DFT results

## wurtzite AlAs [P63mc]
PET-OMat-S (machine-learned potential) results
elastic constant C44: 34.45 GPa
Poisson's ratio (Hill average): 0.249
Vickers hardness (empirical estimate): 6.098 GPa
longitudinal speed of sound in a polycrystal: 5.800 km/s
transverse speed of sound in a polycrystal: 3.353 km/s
elastic Debye temperature: 386.6 K
measured: AlAs (F-43m): Poisson's ratio 0.27, longitudinal speed of sound 5.7 km/s (approximate, derived from GaAs/AlAs superlattice line frequencies with elastic model, along growth axis, Raman folded acoustic phonons), Debye temperature 416 K (single crystal); AlAs (sphalerite, F-43m): microindentation hardness 500 kgf/mm² (50 g load)

## Ga2BiN3 [P3m1]
MACE-MPA-0+D3(BJ) (machine-learned potential) results
elastic constant C44: 12.68 GPa
Poisson's ratio (Hill average): 0.369

## Fe2NF [R-3m]
MACE-MPA-0 (machine-learned potential) results
elastic constant C44: 12.53 GPa
Poisson's ratio (Hill average): 0.381

## CuPt-ordered In2AsSb [R3m]
DFT-PBE results
elastic constant C44: 19.00 GPa
Poisson's ratio (Hill average): 0.282
Vickers hardness (empirical estimate): 3.184 GPa
longitudinal speed of sound in a polycrystal: 3.600 km/s
transverse speed of sound in a polycrystal: 1.984 km/s
elastic Debye temperature: 205.1 K

## wurtzite MgSe
MACE-MPA-0 (machine-learned potential) results
elastic constant C44: 16.90 GPa
Poisson's ratio (Hill average): 0.335
longitudinal speed of sound in a polycrystal: 4.761 km/s
transverse speed of sound in a polycrystal: 2.375 km/s
elastic Debye temperature: 264.0 K

## YLaSb2 [P4/mmm]
PET-MAD-S 1.6 (machine-learned potential) results
elastic constant C44: 20.34 GPa
Poisson's ratio (Hill average): 0.265
longitudinal speed of sound in a polycrystal: 4.038 km/s
transverse speed of sound in a polycrystal: 2.282 km/s
elastic Debye temperature: 236.4 K

## ordered SnS0.5Se0.5 [R-3m], at the lattice parameters of Pb2SSe
MACE-MPA-0 (machine-learned potential) results
elastic constant C44: 25.84 GPa
Poisson's ratio (Hill average): 0.262
longitudinal speed of sound in a polycrystal: 3.488 km/s
transverse speed of sound in a polycrystal: 1.982 km/s
elastic Debye temperature: 214.2 K

## CsCl-type KBr
DFT-PBEsol results
elastic constant C44: 5.89 GPa
Poisson's ratio (Hill average): 0.278
longitudinal speed of sound in a polycrystal: 3.119 km/s
transverse speed of sound in a polycrystal: 1.730 km/s
elastic Debye temperature: 183.9 K
measured: KBr (Fm-3m): longitudinal speed of sound 3.08 km/s (at 298 K); KBr (phase not stated): Debye temperature 177 K (79 to 417 K, calorimetric, Debye fit to specific heat over the temperature range); KBr (rock salt, Fm-3m): transverse speed of sound 1.696 km/s (single crystal, 300 K, Hill average of single-crystal constants, ultrasonic pulse); KBr (rocksalt, Fm-3m): Poisson's ratio 0.3

## BaNi4PbSi2 [P-6m2]
SevenNet-0 (machine-learned potential) results
elastic constant C44: 15.64 GPa
Poisson's ratio (Hill average): 0.346
longitudinal speed of sound in a polycrystal: 3.690 km/s
transverse speed of sound in a polycrystal: 1.791 km/s
elastic Debye temperature: 228.2 K

## W [Im-3m]
DFT-PBEsol results
elastic constant C44: 152.2 GPa
measured: C44 151.4 GPa (single crystal)

## hexagonal Na3Bi [P63/mmc]
DFT-PBE results
remark: doubtful
elastic constant C44: 7.20 GPa
Poisson's ratio (Hill average): 0.257
longitudinal speed of sound in a polycrystal: 2.924 km/s
transverse speed of sound in a polycrystal: 1.673 km/s
elastic Debye temperature: 175.2 K

## ZrFe2BaO6 [P4/mmm]
PET-OMat-S (machine-learned potential) results
elastic constant C44: 31.98 GPa
Poisson's ratio (Hill average): 0.334
longitudinal speed of sound in a polycrystal: 6.062 km/s
transverse speed of sound in a polycrystal: 3.029 km/s
elastic Debye temperature: 440.9 K

## B5N3P2 [R3m]
PET-MAD-S 1.6 (machine-learned potential) results
elastic constant C44: 196.1 GPa

## AlGaIn4As6 [P3m1]
PET-MAD-S 1.6 (machine-learned potential) results
elastic constant C44: 25.03 GPa
Poisson's ratio (Hill average): 0.286
Vickers hardness (empirical estimate): 4.465 GPa
longitudinal speed of sound in a polycrystal: 4.337 km/s
transverse speed of sound in a polycrystal: 2.376 km/s
elastic Debye temperature: 264.3 K

## Sc3Y2GaN6 [R3]
PET-OMAD-S (machine-learned potential) results
elastic constant C44: 98.48 GPa
Poisson's ratio (Hill average): 0.324
longitudinal speed of sound in a polycrystal: 7.005 km/s
transverse speed of sound in a polycrystal: 3.578 km/s
elastic Debye temperature: 494.6 K

## NiCoCu2In2 [P-6m2]
PET-OMat-S (machine-learned potential) results
elastic constant C44: 9.98 GPa

## Al2In [P-3m1]
DFT-PBEsol results
elastic constant C44: -0.75 GPa

## Nb2GeAs [P63/mmc]
MACE-MPA-0 (machine-learned potential) results
remark: doubtful: it relaxed to a cell whose proportions differ from the given one's by over 8%
elastic constant C44: 120.8 GPa
Poisson's ratio (Hill average): 0.319
longitudinal speed of sound in a polycrystal: 5.319 km/s
transverse speed of sound in a polycrystal: 2.741 km/s
elastic Debye temperature: 348.8 K

## ordered Mg0.25Cd0.75 [Pm-3m]
DFT-PBE results
elastic constant C44: 5.30 GPa
Poisson's ratio (Hill average): 0.414
longitudinal speed of sound in a polycrystal: 2.834 km/s
transverse speed of sound in a polycrystal: 1.088 km/s
elastic Debye temperature: 129.8 K

## ordered MgS0.8Te0.2 [I-4m2]
PET-OMat-S (machine-learned potential) results
elastic constant C44: 22.55 GPa
Poisson's ratio (Hill average): 0.340
longitudinal speed of sound in a polycrystal: 5.365 km/s
transverse speed of sound in a polycrystal: 2.639 km/s
elastic Debye temperature: 301.4 K

## ordered In0.5Sc0.5N [R3m]
PET-OMat-S (machine-learned potential) results
elastic constant C44: 36.71 GPa

## CuPt-ordered InP0.5As0.5 [R3m]
PET-OMat-S (machine-learned potential) results
elastic constant C44: 25.08 GPa
Poisson's ratio (Hill average): 0.270
Vickers hardness (empirical estimate): 4.322 GPa
longitudinal speed of sound in a polycrystal: 4.277 km/s
transverse speed of sound in a polycrystal: 2.400 km/s
elastic Debye temperature: 261.8 K

## SnCuPd2 [P3m1]
PET-OMat-S (machine-learned potential) results
elastic constant C44: 38.60 GPa
Poisson's ratio (Hill average): 0.410
longitudinal speed of sound in a polycrystal: 3.676 km/s
transverse speed of sound in a polycrystal: 1.436 km/s
elastic Debye temperature: 188.6 K

## wurtzite MgS [P63mc]
PET-OMat-S (machine-learned potential) results
elastic constant C44: 18.27 GPa
Poisson's ratio (Hill average): 0.354
longitudinal speed of sound in a polycrystal: 6.226 km/s
transverse speed of sound in a polycrystal: 2.957 km/s
elastic Debye temperature: 347.9 K

## MgZn2S2Se [P3m1]
SevenNet-0 (machine-learned potential) results
elastic constant C44: 20.63 GPa

## Al2RuLa3O9 [P4/mmm]
SevenNet-l3i5 (machine-learned potential) results
elastic constant C44: 49.89 GPa
Poisson's ratio (Hill average): 0.342
longitudinal speed of sound in a polycrystal: 6.373 km/s
transverse speed of sound in a polycrystal: 3.125 km/s
elastic Debye temperature: 460.7 K

## GaN
PET-MAD-S 1.6+D3(BJ) (machine-learned potential) results
elastic constant C44: 94.00 GPa
Poisson's ratio (Hill average): 0.260
Vickers hardness (empirical estimate): 16.60 GPa
longitudinal speed of sound in a polycrystal: 7.416 km/s
transverse speed of sound in a polycrystal: 4.222 km/s
elastic Debye temperature: 623.2 K
measured: C44 103 GPa (wurtzite), Poisson's ratio 0.18 (single crystal, 298 K), microindentation hardness 10.2 GPa (wurtzite), longitudinal speed of sound 7.8 km/s (from the single-crystal elastic constants), transverse speed of sound 4.444 km/s (single crystal, average of measured single-crystal elastic constants), Debye temperature 600 K (wurtzite)

## Ga2PtLi [Fm-3m]
DFT-PBEsol results
elastic constant C44: 71.48 GPa
Poisson's ratio (Hill average): 0.356

## BiAlSr2O6 [P4/mmm]
DFT-PBEsol results
elastic constant C44: 85.39 GPa
Poisson's ratio (Hill average): 0.229
longitudinal speed of sound in a polycrystal: 6.347 km/s
transverse speed of sound in a polycrystal: 3.765 km/s
elastic Debye temperature: 529.0 K

## KRbBrI [P4/mmm]
PET-OMAD-S (machine-learned potential) results
elastic constant C44: 3.35 GPa
Poisson's ratio (Hill average): 0.283
longitudinal speed of sound in a polycrystal: 2.472 km/s
transverse speed of sound in a polycrystal: 1.361 km/s
elastic Debye temperature: 129.9 K

## Mg4CdS4Te [R3m]
MACE-MPA-0 (machine-learned potential) results
elastic constant C44: 12.21 GPa

## LuYHg6 [R-3m]
MACE-MPA-0 (machine-learned potential) results
elastic constant C44: 9.03 GPa
Poisson's ratio (Hill average): 0.411
longitudinal speed of sound in a polycrystal: 2.336 km/s
transverse speed of sound in a polycrystal: 0.907 km/s
elastic Debye temperature: 107.0 K